[DFT (r2SCAN)] Si(001) surface, 16.3 Å film with H-terminated surfaces: electron affinity = 3.90 eV
[PBE+D3(BJ)] NbWSSe3 (P3m1, #156), arsenic atom occupying a sulfur lattice site, 1 out of 4: substitution energy = 1.86 eV
[DFT (PBEsol)] ScNbInC (P63mc), (10-10) surface, 11.3 Å film: work function = 2.77 eV
[PW91] AlSb (F-43m), (110) surface, 6.6 Å film: electron affinity = 4.68 eV [observed: electron affinity 3.6 eV (single crystal, (110) face, 300 K)]
[PBE+D3(BJ)] ordered Zn0.75Cd0.25Se (I-42m, #121): calculated band gap = 1.18 eV [observed: Zn0.75Cd0.25Se (alloy, F-43m): band gap 2.46 eV (film, 15 K, photoluminescence)]
[SevenNet-l3i5 (machine-learned potential)] MgInAlO4 (R3m), neutral In vacancy, 28-atom cell, from the pure elements: defect formation energy = 8.00 eV
[r2SCAN+SOC] Hf2TiCN2 (I4/mmm), (001) surface, 13.7 Å film: work function = 2.25 eV
[DFT (PBE)] CoNiSi4(11-20) surface (R-3m, #166), 3.8 Å thick film: work function = 4.61 eV
[DFT (LDA)] PbCdS2(100) surface (Pmn21, #31), 3.9 Å thick film (remark: doubtful: it includes the strain energy of another functional's geometry): surface energy = 0.35 J/m²
[DFT (PBE)] ZnSc2O4 (Fd-3m): highest zone-centre vibration of the computed cell = 601.6 cm⁻¹, Poisson's ratio (Hill average) = 0.284, longitudinal speed of sound in a polycrystal = 7.610 km/s, transverse speed of sound in a polycrystal = 4.180 km/s, elastic Debye temperature = 603.1 K
[r2SCAN+SOC] TaWS4 (Pmma, #51), two-dimensional (2D) nanosheet, 4 layers thick: density of states within about 0.2 eV of the Fermi level = 0.384 states/eV per atom
[DFT (r2SCAN)] TiO2 (P6222), (11-20) surface, 12.4 Å film: electron affinity = 3.98 eV [observed: TiO2 (phase not stated): electron affinity 4 eV]